Calculated properties

NiAl [Pm-3m], (430) surface, unreconstructed, vicinal to (110), second lowest-energy edge termination in PBEsol at midway chemical potentials, whose least coordinated atom is Ni with 8 neighbours, with 0.5 fewer Al atoms per period than the crystal and its terraces would have by r²SCAN+rVV10 on rescaled PBEsol geometries (remark: not checked against measurements) -> vacuum work function 4.8 eV [experimental value: NiAl (CsCl structure (B2), Pm-3m): work function = 4.81 eV ((110) face, photoemission low-energy cutoff)]
RuAl [Pm-3m], (211) surface by rev-vdW-DF2 (remark: not checked against measurements) -> vacuum work function 4.8 eV
Ru [P63/mmc], (01-16) surface, unreconstructed, vicinal to (0001) by DFT-PBEsol (remark: not checked against measurements) -> vacuum work function 4.8 eV [experimental value: Ru (hcp, P63/mmc): work function = 4.7 eV]
Mo(110) with Sn in a quarter of its top layer by r²SCAN+rVV10 (remark: the added element's arrangement is assumed) -> vacuum work function 4.5 eV
Ni2Si [Pnma], (102) surface, outer planes as cut: Ni/Si/Si/Si at depths of 0.0/0.2/0.3/0.4 Å, axes: 5.0 × 3.7 × 7.0 Å by RPBE//rev-vdW-DF2 (remark: not checked against measurements) -> vacuum work function 4.6 eV [experimental value: Ni2Si (Pnma): work function = 4.9 eV]
Co(10-10) single-crystal surface by RPBE -> vacuum work function 4.5 eV
rhodium (111) surface with a quarter of its top-layer atoms replaced by palladium by DFT-PBEsol (remark: the added element's arrangement is assumed) -> vacuum work function 5.3 eV
Ta(110) with Sn in a quarter of its top layer by DFT-PBEsol (remark: the added element's arrangement is assumed) -> vacuum work function 4.4 eV
copper (111) surface with a quarter of its top-layer atoms replaced by platinum by DFT-PBEsol (remark: the added element's arrangement is assumed) -> vacuum work function 5.2 eV
cobalt silicide (CoSi<sub>2</sub>) [Fm-3m, No. 225], (210) surface plane, outer planes as cut: Si2/Co/Si2/Co at depths of 0.0/0.6/1.2/1.8 Å by r²SCAN+rVV10//rev-vdW-DF2 (remark: not checked against measurements) -> vacuum work function 5.1 eV [experimental value: CoSi2 (Fm-3m): work function = 4.62 eV (polycrystal)]
titanium nitride (TiN) [Fm-3m, No. 225], (501) surface plane, unreconstructed (100) vicinal by RPBE on rescaled PBEsol geometries (remark: not checked against measurements) -> vacuum work function 2.8 eV [experimental value: TiN (Fm-3m): work function = 4.5 eV (approximate value)]
molybdenum silicide (Mo<sub>5</sub>Si<sub>3</sub>) [I4/mcm, No. 140], (110) surface plane, outer planes as cut: Mo2/Si/Mo2/Si2 at depths of 0.0/0.9/1.0/2.1 Å, axes: 9.7 × 9.7 × 4.9 Å by optB88-vdW//rev-vdW-DF2 (remark: not checked against measurements) -> vacuum work function 4.6 eV
niobium silicide (NbSi<sub>2</sub>) [P6<sub>4</sub>22, No. 181], (10-12) surface plane, outer planes as cut: Si/Si2/Si/NbSi at depths of 0.0/0.5/0.9/1.3 Å by optB88-vdW//rev-vdW-DF2 (remark: not checked against measurements) -> vacuum work function 5.1 eV [experimental value: NbSi2 (P6222): work function = 4.34 eV]
W(110) with Ru in a quarter of its top layer by DFT-PBEsol (remark: the added element's arrangement is assumed) -> vacuum work function 4.8 eV
Ir(111) under 3% of biaxial tension by RPBE -> vacuum work function 5.3 eV